Computed values

compound  symmetry  system  theory  remark  result  experiment
In3N2As  P63mc  arsenic-site silicon, doped with 16.7% silicon  GGA-PBE  -  lattice constant a 3.765 Å; lattice constant c 19.38 Å; mean distance from the doped site to its 4 nearest neighbours 2.555 Å; change in volume per atom -0.566 %  -
β-GaS  P63/mmc  2D form, 1 monolayer  PBE+D3(BJ)  -  ionization potential 6.26 eV  GaS (P63/mmc): ionisation energy 6.5 eV (ultraviolet photoemission in ultrahigh vacuum)
Na6MnCl8  Fm-3m  neutral chlorine vacancy (5-fold site), supercell size: 30 atoms, reference: pure elements  GGA-PBEsol  -  formation energy 4.08 eV  -
inverse spinel MgGa2O4  Imma  gallium-site indium (6-fold site), sublattice concentration 1/8  r²SCAN  doubtful: it includes the strain energy of another functional's geometry  substitution energy 1.20 eV  -
BeZn3S3Se  P3m1  (11-20) surface plane, 9.4 Å slab  HSE03  -  electron affinity 2.85 eV  -
SnSb2Te4  -  neutral tellurium antisite on the tin site in a sheet, supercell size: 28 atoms, reference: pure elements  GGA-PBEsol  -  formation energy 1.51 eV  -
ScBiSb2Se3Te3  -  antimony-site tin (next to 2 Se and 4 Te) in a sheet, sublattice concentration 1/4  GGA-PBE  doubtful  substitution energy -0.04 eV  -
calcite-type FeCO3  -  -  r²SCAN  -  density of states within about 0.4 eV of the Fermi level 0.517 states/eV per atom; spin polarisation near the Fermi level -100 %; largest spin moment on one atom 3.677 μB  ordered moment 5 μB (calcite type, for Fe, neutron diffraction)
ordered Ge0.25Si0.75O2  C2  neutral silicon vacancy (site 1 of 2), 24-atom supercell  GGA-PBEsol  -  net spin moment of the cell 4 μB; largest spin moment on one atom 0.797 μB  -
SrLaI4  -  thin film exposing the (001) face, approx. thickness 9 Å, S instead of the outermost I  GGA-PBE  -  mean distance to the nearest neighbour 3.106 Å; height between the outermost atoms 7.893 Å; distance from a replaced site to the nearest atom of the rest of the film 2.568 Å  -
MgSiO3  C2/m  -  GGA-PBEsol  without LO-TO splitting  highest zone-center phonon frequency 1026 cm⁻¹  MgSiO3 (R-3): highest zone-centre phonon 802 cm⁻¹ (powder, 293 K, Raman spectroscopy)
KBiS2  R-3m  (11-20) surface, 6.1 Å film  GGA-PBEsol  -  surface energy 0.58 J/m²  -